Computed values

| Formula | Symmetry | Case | Method | Remark | Result | measured |
|---|---|---|---|---|---|---|
| D022 VPt3 | I4/mmm | -0.75% uniaxial strain along [110] | HSE | - | atomic volume 15 Å³ per atom | unstrained VPt3 (I4/mmm): volume = 14.36 Å³/atom (diffraction) |
| Sc4As3S | Cmmm | -1% biaxial strain in the (001) plane | DFT-LDA | - | DOS near E_F (about ±0.2 eV) 0.233 states/eV per atom; E_strain 2.605 meV per atom; average in-plane stress (σ_xx + σ_yy)/2 (tensile > 0) -2.185 GPa | - |
| ordered In0.4Al0.6As0.4Sb0.6 | R3m, rhombohedral | -4.5% equibiaxial strain in (0001) | r²SCAN | without LO-TO splitting | maximum zone-center phonon frequency (no LO-TO splitting) 377 cm^-1 | - |
| CuTaO3 | R-3 | - | WC | - | calculated E_g^dir 1.614 eV | CuTaO3 (R-3c): band gap = 2.23 eV (powder, diffuse reflectance) |